monoclinic CrVLi₂O₄ (space group C2/m, no. 12), uniaxially strained by -1.5% along [001] by PBE => volume 8.8 Å³/atom
InBNP (space group P-6m2), at 1 GPa by PET-OMat-S+D3(BJ) (machine-learned potential) => volume 16.3 Å³/atom
orthorhombic AgGdCl₄ (space group Pbcn, no. 60) by PBE+U => formation energy -2.07 eV/atom
orthorhombic NiCoMo₂ (space group Pmmm, no. 47) by PET-OMat-S (machine-learned potential) => bulk modulus 238 GPa
monoclinic AlNi (space group C2/m, no. 12) by r²SCAN => lattice constant a 11.11 Å, lattice constant b 2.702 Å, lattice constant c 5.045 Å, density 5.838 g/cm³, mean distance to the nearest neighbour 2.439 Å, β of the conventional cell 105.1 ° [experiment: AlNi (B2, Pm-3m): density 5.9 g/cm³]
cubic PbCsBr₃, uniaxially strained by -1.6% along [111] by PW91 => calculated band gap 1.66 eV
tetragonal TiHf₂C₃ (space group I4/mmm, no. 139) by PBE => density 10.30 g/cm³, mean distance to the nearest neighbour 2.228 Å, lattice constant a 3.229 Å, lattice constant c 13.63 Å, mean distance from the Ti site to its 6 nearest neighbours 2.262 Å
Ge9Si2C5 (space group Pm) by PBEsol => density of states within about 0.4 eV of the Fermi level 0.279 states/eV per atom
orthorhombic Al₄GaInAs₆ (space group C222, no. 21), under biaxial strain of +2.4% in the (001) plane, other dimensions fixed by r²SCAN => calculated smallest direct gap 1.343 eV
orthorhombic NbScGe₂F₆ (space group Amm2, no. 38), with the lattice vectors of ScNbSn₂F₆ by rVV10 (remark: doubtful) => density of states within about 0.2 eV of the Fermi level 0.380 states/eV per atom
L21 InCu₂Mn by PBE => calculated band gap 0.00 eV
orthorhombic InSc₄YN₆ (space group Amm2, no. 38), under biaxial strain of +2.4% in the (001) plane, other dimensions fixed by PBEsol => energy relative to the unstrained cell 15.83 meV/atom, mean in-plane stress, positive in tension 7.651 GPa
monoclinic Sn₃TiS₄Te₄ (space group C2/m, no. 12) by optB88-vdW => volume 28.9 Å³/atom
marcasite-type RuP₂ by r²SCAN => volume 14.6 Å³/atom [experiment: volume 14.42 Å³/atom (diffraction)]
NbNi3 (space group Pm-3m) by RPBE => density of states within about 0.2 eV of the Fermi level 1.648 states/eV per atom, mean Fermi velocity 1.528 10⁵ m/s, spin polarisation near the Fermi level 38.38 %, largest spin moment on one atom 0.286 μB
PbSi7C8 (space group P3m1), +0.75% uniaxial strain along [0001] by PET-MAD-S 1.6 (machine-learned potential) => volume 11.3 Å³/atom
tetragonal MoLaNaO₅ (space group P4/nmm, no. 129) by r²SCAN (remark: doubtful: it includes the strain energy of another functional's geometry) => formation energy -2.68 eV/atom
rhombohedral ordered Ga₀.₅Al₁.₅S₃ (space group R3, no. 146), (0001) plane strained biaxially by +1.6% by HSE06+D3(BJ) => calculated band gap 2.79 eV
rhombohedral GeS (space group R3m, no. 160) by MACE-MPA-0 (machine-learned potential) => bulk modulus 46 GPa [experiment: GeS (alpha-SnS type, Pnma): bulk modulus 40.7 GPa]
monoclinic CrCuO₂ (space group C2/m, no. 12) by optB88-vdW+U => largest spin moment on one atom 2.908 μB [experiment: CrCuO2 (R-3m): ordered moment 2.8 μB (for Cr, give or take 0.2, the largest moment of an elliptical helix, at 5 K, by neutron diffraction, on a single crystal)]
GeBiSbTe4 (space group R3m), -0.8% uniaxial strain along [1-100] by rev-vdW-DF2 => volume 30.8 Å³/atom
auricupride (Cu₃Au) by PBEsol => bulk modulus 169 GPa [experiment: bulk modulus 152 GPa]
trigonal Se by PBEsol+D3(BJ) => hole mass (harmonic mean over directions) 0.223 m_e [experiment: hole mass 1.4 m_e (trigonal, density-of-states)]
ScHf3 (space group P63/mmc), +0.8% uniaxial strain along [0001] by PET-OMAD-S (machine-learned potential) => volume 21.9 Å³/atom
Al2PAs (space group R3m) by HSE06@PBE => calculated smallest direct gap 2.887 eV
GeBi2Sb2Te7 (space group P-3m1), +1% biaxial strain in the (0001) plane by rev-vdW-DF2 => calculated band gap 0.20 eV
trigonal Al₂CuCo₂ (space group P3m1, no. 156) by PBEsol => density 6.086 g/cm³, mean distance to the nearest neighbour 2.355 Å, lattice constant a 3.934 Å, lattice constant c 4.792 Å, mean distance from the Co site to its 11 nearest neighbours 2.482 Å
monoclinic Ta₂FeCuO₇ (space group C2, no. 5) by TPSS => magnetic moment 0.46 μB/atom
trigonal HgCdMgTe₃ (space group P3m1, no. 156) by PBEsol => bulk modulus 40 GPa
AlTaO4 (space group P-4m2), at 3 GPa by GW (G0W0@LDA) => calculated smallest direct gap 4.970 eV
monoclinic GaInCu₂O₄ (space group P2/m, no. 10), uniaxially strained by -2% along [100] by LDA => lattice constant a 5.306 Å, lattice constant b 3.123 Å, lattice constant c 5.975 Å, density 6.610 g/cm³, mean distance to the nearest neighbour 1.870 Å, shortest distance from In to its first shell of neighbours 2.132 Å
orthorhombic In₂TaScAs₂ (space group F222, no. 22) by PW91 => density of states within about 0.2 eV of the Fermi level 0.529 states/eV per atom